DFT results

At the r2SCAN level, HgTe (F-43m) shows an enthalpy of formation of -0.19 eV per atom. Experimentally, it has a formation enthalpy of -32.2 kJ/mol, or -0.167 eV/atom (cubic, 298 K). According to M05-2X, hexagonal SiO2 (#180) (-2.4% uniaxial strain along [0001]) has a calculated E_gap of 10.74 eV. In the lab, unstrained SiO2 (phase not stated) shows a band gap of 9.0 eV (300 K). According to r2SCAN, orthorhombic NbW3Mo (#42) has a maximum distance from Mo to its first-shell neighbors of 2.760 Å. According to r2SCAN, orthorhombic Ni3Cu2Ga (#65) (+3% uniaxial strain along [001]) has a mean atomic volume of 11.2 Å^3/atom. According to r2SCAN, trigonal Ca2PdAu3Ga2 (#156) has a density of 9.430 g/cm^3, a mean nearest-neighbor separation of 2.758 Å, a lattice parameter along the a axis of 4.467 Å, a c-axis lattice parameter of 9.342 Å and a Ga-site bond length averaged over the 6 nearest neighbours of 2.684 Å. According to r2SCAN, rhombohedral Ge4Si3C (#160) (+3% biaxial strain in the (11-20) plane) has a N(E) within ~0.2 eV of EF of 0.056 states/eV per atom, an E_strained − E_unstrained of 20.94 meV per atom and an avg. in-plane stress (+ = tension) of 5.695 GPa. At the LDA level, MgCdS2 (P3m1) shows an average electron effective mass of 0.18 m0. At the r2SCAN level, triclinic ordered NaInAs0.75P0.25 (#1) (remark: doubtful) shows an average electron effective mass of 0.13 m0. According to PBEsol, η-AuSn4 (#68) (+1.2% uniaxial strain along [100]) has a N(E) within ~0.2 eV of EF of 0.452 states/eV per atom and an applied uniaxial stress (σ > 0 for tension) of 0.594 GPa. According to PET-OMAD-S (machine-learned potential), hexagonal LaRhP (#194) has a mean atomic volume of 20.0 Å^3/atom. According to HSE06, TiWRu3Al3 (Pmm2) (remark: doubtful: it includes the strain energy of another functional's geometry) has an enthalpy of formation of -0.38 eV per atom. According to LDA, orthorhombic TiTe (#63) has a N(E) within ~0.4 eV of EF of 0.750 states/eV per atom. According to HSE06+D3, monoclinic C8H2F4S4 (#12) (at 4.5 GPa) has a calculated direct band gap of 2.850 eV and a mh* (harmonic average over directions) of 1.379 m0. At the SCAN+rVV10 level, orthorhombic Au2HgSnS2Te2 (#42) shows an enthalpy of formation of -0.09 eV per atom. At the HSE06+D3 level, Nb2O5 (P-1) (at 12 GPa) shows an average electron effective mass of 1.25 m0. Experiment gives Nb2O5 (phase not stated) at ambient pressure an electron mass of 3 m_e (density-of-states). At the HSE06 level, SrCa3Ir2Ag2N2 (Fmmm) (remark: without LO-TO splitting) shows a highest optical phonon frequency at Γ of 869 cm^-1. At the r2SCAN level, tetragonal Ti8CoPd3 (#123) shows a magnetization M of 0.06 Bohr magnetons per atom. At the HSE06@PBE level, orthorhombic AlGa2N3 (#36) (-4.5% uniaxial strain along [001]) shows a calculated direct band gap of 4.012 eV. As measured, AlGa2N3 (alloy, P63mc) has a band gap of 4.09 eV (film, photoluminescence peak). According to PBEsol, LaCrCl2F4 (I4/mmm) (+1% biaxial strain in the (001) plane) has a magnetization M of 0.38 Bohr magnetons per atom. At the PBEsol level, rhombohedral Cr2Hf2C3 (#160) (+1% biaxial strain in the (10-10) plane) (remark: doubtful: the average over energy may be far from the value at the Fermi level itself, and can even change the other way) shows a N(E) within ~0.2 eV of EF of 0.318 states/eV per atom. At the r2SCAN level, Ta3Co5 (Cmmm) (at 8 GPa) shows a mean atomic volume of 12.5 Å^3/atom. According to r2SCAN, orthorhombic NiZn2O4 (#74) (-2.25% biaxial strain in the (010) plane) has a mean atomic volume of 9.9 Å^3/atom. According to r2SCAN, cubic CuVO3 (#204) (+1.6% biaxial strain in the (111) plane) has a refractive index n (λ = 589 nm) of 1.515, a refractive index n (λ = 193 nm) of 1.671 and an imaginary part of the refractive index at 193 nm of 1.117. According to r²SCAN+D3(BJ)-ATM, C4H10N2O4 (P212121) has a mean atomic volume of 7.8 Å^3/atom. Experiment gives it a volume of 8.11 Å³/atom (diffraction). According to HSE06, hexagonal CaMg6Lu (#187) has a calculated E_gap of 0.00 eV. According to rSCAN, Ba2SbBr (R-3m) has an average electron effective mass of 0.42 m0. According to PBEsol, orthorhombic MgCu2SiSe4 (#31) (+1% uniaxial strain along [010], other dimensions held) has an average electron effective mass of 0.12 m0. According to MACE-MPA-0 (machine-learned potential), tetragonal VMoO5 (#85) (remark: doubtful) has a mean atomic volume of 15.1 Å^3/atom. Measurements on it find a volume of 13.30 Å³/atom (diffraction). At the PET-OMAD-S (machine-learned potential) level, rhombohedral Ga2Al5P7 (#160) shows an enthalpy of formation of -0.52 eV per atom. At the PBEsol level, tetragonal Ti2CoPd (#123) shows a Debye temperature from elastic constants of 339.4 K. According to HSE06, tetragonal ZrPd5Zn (#123) has a minimum optical phonon frequency ω_min at the Γ point (imaginary modes negative) of 96.73 cm^-1. According to r²SCAN+D3(BJ), trigonal ordered Ga0.875Al0.125Te0.125Se0.875 (#156) (+1% uniaxial strain along [1-100], other dimensions held) has a calculated E_gap of 1.03 eV.